First-principles data

- SrLiAs (space group P-6m2, #187): r2SCAN meta-GGA (remark: without LO-TO splitting) top optical phonon 401 cm⁻¹
- YPSe4 (space group P-1, #2), external pressure of 1 GPa: MACE-MPA-0+D3(BJ) (machine-learned potential) (remark: without LO-TO splitting) top optical phonon 430 cm⁻¹
- Rb2AuBr (space group Fm-3m, #225), in the Cs2AuBr lattice: r2SCAN meta-GGA (remark: without LO-TO splitting) top optical phonon 61 cm⁻¹
- TiNiSi4 (space group R-3m, #166), uniaxial strain ∥ [11-20]: -0.75%: r2SCAN meta-GGA (remark: without LO-TO splitting) top optical phonon 424 cm⁻¹
- BaCaPBr (space group R3m): DFT (PBEsol) volume 30.9 Å³ per atom
- CdBe2S2Se (space group Imm2, #44), uniaxial strain ∥ [100]: +1.6%: DD-r²SCANH calculated band gap 3.38 eV
- LiYPtSn (space group F-43m, #216): rMS-RPBEl hole mass (harmonic mean over directions) 0.248 m_e
- Ca2NI (space group P6_3/mmc, #194), external pressure of 1 GPa: r2SCAN meta-GGA lattice constant a 3.785 Å, lattice constant c 14.41 Å, density 4.106 g/cm³, mean distance to the nearest neighbour 2.680 Å, shortest distance from I to its first shell of neighbours 3.256 Å, longest distance from I to its first shell of neighbours 3.256 Å
- MoCo5RhGa (space group Pmmm, #47): DFT (PBEsol) net moment 0.05 μB per atom
- BaCdOSe (space group P6_3mc, #186): DFT (PBEsol) bulk modulus 51 GPa
- CaPbF6 (space group Fm-3m, #225), external pressure of 8 GPa: GW (G0W0@r²SCAN) calculated smallest direct gap 8.238 eV
- TaPt (space group Pmma, #51): DFT-LDA energy of formation -0.68 eV per atom
- ordered W0.375Mo0.625 (space group Im-3m, #229): r2SCAN meta-GGA volume 15.8 Å³ per atom
- ZrMo5C6 (space group P4/mmm, #123): HSE12 density of states within about 0.4 eV of the Fermi level 0.427 states/eV per atom
- YFeB2O6 (space group R-3, #148): PET-OMat-S (machine-learned potential) (remark: not the ground state) volume 10.6 Å³ per atom
- K2TlPBr6 (space group R-3): DFT (PBEsol) volume 34.7 Å³ per atom
- MgHgZnSe3 (space group P3m1, #156), (11-20) biaxial strain, ε = -3%: PET-MAD-S 1.6 (machine-learned potential) volume 25.4 Å³ per atom
- Ga7As3Sb4 (space group R3m, #160): PET-MAD-S 1.6+D3(BJ) (machine-learned potential) (remark: without LO-TO splitting) top optical phonon 272 cm⁻¹
- Lu2O2Te (space group P-3m1, #164), (10-10) biaxial strain, ε = +1%: HSE06 hybrid DFT volume 18.2 Å³ per atom
- Ag3PSe4 (space group P-43m, #215): HSE06 hybrid DFT (remark: doubtful) calculated band gap 0.80 eV
- Ga5N4Sb (space group I-4m2, #119): TPSS (remark: doubtful) density of states within about 0.2 eV of the Fermi level 0.206 states/eV per atom
- MgZn5O6 (space group P-3m1): r2SCAN meta-GGA hole mass (harmonic mean over directions) 1.126 m_e
- GaSb, (001) biaxial strain, ε = +1%: M06-SX calculated band gap 0.88 eV [expt.: unstrained GaSb (zinc-blende, F-43m): band gap = 0.68 eV (direct)]
- MgTiGa6 (space group P4/mmm, #123): DFT (PBEsol) elastic constant C33 143.7 GPa, elastic constant C44 34.00 GPa, Poisson's ratio (Hill average) 0.307, longitudinal speed of sound in a polycrystal 4.489 km/s, transverse speed of sound in a polycrystal 2.370 km/s, elastic Debye temperature 311.9 K
- CuAlSe2 (space group P6_3/mmc, #194): r²SCAN+D3(BJ)-ATM mean electronic relative permittivity 6.908, long-wavelength refractive index (mean over directions) 2.628 [expt.: CuAlSe2 (I-42d): electronic permittivity = 6.3 (298 K, from refractive index squared); CuAlSe2 (chalcopyrite, I-42d): refractive index = 2.6]
- PdCuSb2 (space group P-3m1): PET-OMAD-S (machine-learned potential) shear modulus (Hill average) 29.58 GPa, Young's modulus (Hill average) 80.52 GPa, elastic constant C11 127.7 GPa, elastic constant C12 81.62 GPa, elastic constant C13 73.85 GPa, elastic constant C33 156.3 GPa
- Pd2B (space group Pnnm, #58), uniaxial strain ∥ [001]: +1%: PET-OMat-S (machine-learned potential) energy relative to the unstrained cell 0.662 meV/atom, uniaxial stress, positive in tension 1.596 GPa
- Cs2Rb2Mg3CdP4 (space group Fmm2, #42): r2SCAN meta-GGA energy of formation -0.71 eV per atom
- RbSrCO3F (space group P-6m2, #187): DFT (PBEsol) volume 16.4 Å³ per atom [expt.: volume = 16.65 Å³/atom (293 K, diffraction)]
- LiCa2AsO (space group P4/mmm, #123): r²SCAN+D3(BJ) calculated band gap 0.71 eV
- Sr2SCl2 (space group P-3m1, #164): optB88-vdW (remark: doubtful: it relaxed to a cell whose proportions differ from the given one's by over 8%) mean electron mass 0.34 electron masses
- LaCoIrGe2 (space group I-4m2): LAK energy of formation -0.64 eV per atom